First-principles data

Task: estimate the r²SCAN+rVV10 result for BeCN2 [P21/c].
Answer: D_calc 2.72 g/cc, E_hull (compound itself excluded from the hull) -105 meV atom⁻¹ and E_coh per atom 5.94 eV/atom

Q: What does r²SCAN+rVV10 give for the (201) surface of KSiHS [Pnma] (remark: perhaps lowered by a distortion)?
A: The E_surf is 0.5 J/m^2.

Q: What does our DFT code (PBEsol) give for Si: the Si(001) surface with 1 Ga and 3 H added, structure a36571?
A: The ΔE vs. initial structure is -0.12 eV.

Task: estimate the DFT-PBE result for Co5Ir3P4 [P-42m].
Answer: net magnetization 0.0 μB per atom

Task: estimate the VASP (PBEsol with hybrid band edges) result for BAs with 10% BP, doped with 10^18.75 cm⁻³ Be, grown at 900 °C with anion share 0.5 and 10^−3 bar of hydrogen, annealed at 575 °C (remark: an upper limit).
Answer: log10 of the compensating charge density in cm⁻³ 12

Q: What does r²SCAN+rVV10 give for K2LiAlCl6 [P-3m1]?
A: The cell volume per atom is 24 A^3/atom.

Task: estimate the DFT-r2SCAN result for DyFeSi [P4/nmm].
Answer: D_calc 7.58 g/cc, E_hull (compound itself excluded from the hull) 48 meV atom⁻¹ and total DOS at the Fermi energy 0.81 per eV per atom

Q: What does DFT-r2SCAN give for Li2MgTi2N4 [R-3m]?
A: The cell volume per atom is 9 A^3/atom.

Task: estimate the DFT code (r²SCAN) result for 4H-SiC, doped with 10^17.8 cm⁻³ Al, grown at 1400 °C with anion share 1.
Answer: log₁₀ of the free-hole density nh in cm⁻³ 17.31, log10 concentration at the solubility limit (at./cm³) 19.76 and μ − μ_sat -1.21 eV

Q: What does HSE (33% exact exchange) with charged-cell correction give for SnSe grown at 500 °C (anion share 1) with Ag at a doping level of 10^15 cm⁻³?
A: The acceptor transition level relative to the VBM is 0.000865 eV.

Task: estimate the DFT-HSE06 result for ThOS [P4/nmm].
Answer: computed electronic band gap 2.0 eV
As measured, ThOS (P4/nmm) has a band gap of 2.22 eV (single crystal, single-crystal optical absorption).

Task: estimate the r²SCAN+rVV10 result for ottemannite ditin trisulfide.
Answer: net magnetization 0.0 μB per atom

Task: estimate the the study of doping limits (r²SCAN, against HSE06's band edges) result for Mg2Au3TaO6 [C2/m].
Answer: p-type doping limit above the VBM -1.17 eV and n-type doping limit below the CBM 1.53 eV

Q: What does r²SCAN+rVV10 give for the (10-11) surface of Ba3ScTe2S3 [P63/mcm]?
A: The E_surf is 0.7 J/m^2.

Task: estimate the r²SCAN+D4 result for GaAlS3 [C2/m].
Answer: D_calc 3.42 g/cc and E_hull (compound itself excluded from the hull) 28 meV atom⁻¹

Task: estimate the DFT-PBE result for BaIr2P2 [I4/mmm].
Answer: D_calc 9.60 g/cc, E_hull (compound itself excluded from the hull) -65 meV atom⁻¹, E_coh per atom 5.57 eV/atom and total DOS at the Fermi energy 0.53 per eV per atom

Task: estimate the PBEsol barriers and modes in the five-frequency model result for Sb in Ir at 800 °C and +0.5 GPa (remark: positive pressure is hydrostatic tension).
Answer: log₁₀ D_solute (cm²/s) -21.60

Task: estimate the DFT-r2SCAN result for Y2Ru2Al [C2/c].
Answer: net magnetization 0.0 μB per atom

Task: estimate the a learned potential, on slabs that it relaxed and DFT didn't result for Li3LaSb2 [P-3m1] (face: (0 0 1)).
Answer: area-weighted surface energy of the Wulff shape (MLIP-relaxed slabs, no DFT relaxation) 0.63 J/m^2, Wulff area fraction of the main facet family from slabs relaxed with a machine-learning potential but not with DFT 76 %, equilibrium morphology flatness from MLFF-optimised slabs without DFT re-optimisation 1.19, elongation of the equilibrium crystal shape from slabs relaxed with a machine-learned potential rather than DFT 1, Wulff shape sphericity (MLIP-relaxed slabs, no DFT relaxation) 0.85 and Wulff area fraction of {001} from slabs relaxed with a machine-learned potential and not with DFT 21 %

Q: What does r²SCAN+rVV10 give for the (001) surface of Cs3TeI [P21/m]?
A: The E_surf is 0.1 J/m^2.

Q: What does r²SCAN+rVV10 give for CdCl2 [R-3m]?
A: The cell volume per atom is 25 A^3/atom.
Experiment gives it a volume of 24.94 Å³/atom (diffraction).

Q: What does r²SCAN with independent particles and HSE06's gap give for HfSi2PoO8 [I-4m2] (gap: HSE06, wavelength: 589, thickness: 500)?
A: The ε∞ (IPA) is 3.99.

Q: What does r²SCAN+rVV10 give for InGaO2Cl2 [P2/c]?
A: The net magnetization is 0.0 μB per atom.

Q: What does r²SCAN+D4 give for α-zirconium nitride bromide?
A: The formation energy per atom is -1.9 eV/atom.

Task: estimate the DFT-r2SCAN result for the (001) surface of Ba2IrGa [P21/m].
Answer: E_vac − EF 2.0 eV

Task: estimate the VASP (PBE, one k-point) result for the Te–Ga complex in a silicon layer with a thickness of 2 µm and a doping concentration of 1×10^15 cm^-3.
Answer: first trap level above Ev 0.836 eV, depth of the last level below the bottom of the conduction band 0.318 eV and common logarithm of the dark current -19.6 A/cm²

Q: What does DFT-r2SCAN give for the (310) surface of protactinium metal [I4/mmm]?
A: The E_surf is 1.8 J/m^2.

Q: What does DFT-r2SCAN give for LuRe2C2 [Cmcm]?
A: The formation energy per atom is -0.1 eV/atom.

Q: What does r²SCAN+rVV10 give for the (001) surface of Cs2Ru3Ir3P5 [I-4m2] (another cut)?
A: The E_surf is 0.8 J/m^2.

Task: estimate the r²SCAN+U result for LiCrGeO4 [P2/m].
Answer: cell volume per atom 9 A^3/atom

Q: What does r²SCAN+rVV10 give for the (10-14) surface of calcite LuBO3 [R-3c]?
A: The E_surf is 1.2 J/m^2.

Task: estimate the DFT-r2SCAN result for damiaoite (PtIn2).
Answer: cell volume per atom 22 A^3/atom
When it is measured, the volume is 21.48 Å³/atom (diffraction).